DFT results

[r²SCAN] chalcostibite CuSbS2 (space group Pnma), -0.8% uniaxial strain along [010]: volume per atom = 20.9 Å3/atom [measured: unstrained CuSbS2 (Pnma): volume 20.70 Å³/atom (diffraction)]
[GGA-PBEsol] tetragonal Pt2CuAl4 (space group P4/mmm): volume per atom = 15.1 Å3/atom
[AM05] RhNiAs (space group F-43m): volume per atom = 14.2 Å3/atom [measured: RhNiAs (P4/nmm): volume 13.05 Å³/atom (diffraction)]
[PET-OMat-S+D3(BJ) (machine-learned potential)] tetragonal GaAl4N5 (space group I4/m): incompressibility = 253 GPa
[PBEsol+DMFT] 1T-NbTe2: maximum long-time d-shell magnetic moment in the paramagnetic phase = 0.227 μ_B, largest instantaneous d-shell magnetic moment = 1.773 μ_B, quasiparticle mass renormalization = 1.146
[mBEEF] BaS3 (space group C2/m): volume per atom = 25.6 Å3/atom [measured: BaS3 (P21212): volume 24.16 Å³/atom (diffraction)]
[r2SCAN+D3(BJ)] trigonal HfTi2In3 (space group P-3m1): enthalpy of formation = -0.11 eV per atom
[OFR2] orthorhombic Pb4GeTe5 (space group Immm): computed electronic band gap = 0.67 eV
[r²SCAN] Co2AgAl (space group P3m1): volume per atom = 13.4 Å3/atom
[GGA-PBEsol] tetragonal MgRu2Al3 (space group P4/mmm): electronic DOS in a window of about ±0.2 eV centered on the Fermi energy = 0.236 states/eV per atom, G_VRH = 88.08 GPa, Young's modulus E in the Hill approximation = 213.8 GPa, elastic constant C11 = 283.3 GPa, elastic constant C12 = 90.29 GPa, elastic constant C13 = 81.55 GPa
[HSE06] orthorhombic TaVSn (space group Imma): electronic DOS in a window of about ±0.2 eV centered on the Fermi energy = 0.352 states/eV per atom
[r²SCAN] monoclinic Ca2Pb3O8 (space group C2/m), at a pressure of 5 GPa: static dielectric constant κ = 10.4
[HSE06] hexagonal MgPd2Cd3 (space group P6/mmm), at the lattice parameters of MgPd2Zn3: wavenumber of the lowest-lying optical phonon at the Brillouin zone centre (negative if imaginary) = -102.2 1/cm
[HSE06] rhombohedral Ag2YInI6 (space group R3): enthalpy of formation = -0.94 eV per atom
[HSE06+BSE] monoclinic MgSnSiO5 (space group Cc): BSE refractive index at 589 nm = 1.857
[r2SCAN+rVV10] W3Ru (space group Immm): electronic DOS in a window of about ±0.2 eV centered on the Fermi energy = 0.771 states/eV per atom, ⟨v_F⟩ = 4.378 10⁵ m/s
[optB88-vdW] ReO3-type TiF3: magnetization M = 0.25 μB per atom
[HSE06+D3(BJ)] monoclinic Ta3NbC2Se4 (space group Cm): computed electronic band gap = 0.00 eV
[TM] orthorhombic Ta3Mn3Ir3AlTl2 (space group Imm2) (remark: doubtful: it includes the strain energy of another functional's geometry): TaMnIrAl–TaMnIrTl mixing energy (F-43m endmembers as reference) = 1.383 meV atom⁻¹
[PET-OMAD-S (machine-learned potential)] monoclinic Y2Zn3Al (space group Cm): incompressibility = 73 GPa
[r2SCANh] rhombohedral HgZnSSe (space group R3m): volume per atom = 24.2 Å3/atom
[HSE06+BSE] trigonal SrMg2P2O8 (space group P-3): lowest direct exciton binding energy = 1.174 eV, lowest optically allowed excitonic transition energy = 5.513 eV, BSE refractive index at 589 nm = 1.627
[GGA-PBEsol] hexagonal RbLiSe (space group P-6m2): G_VRH = 15.15 GPa, Young's modulus E in the Hill approximation = 37.40 GPa, elastic constant C11 = 52.09 GPa, elastic constant C12 = 17.23 GPa, elastic constant C13 = 8.82 GPa
[r2SCAN+D3(BJ)] hexagonal ScHBr2 (space group P63/mmc), at the lattice parameters of LuHBr2 (remark: without LO-TO splitting): highest-frequency Γ mode without LO–TO splitting = 939 1/cm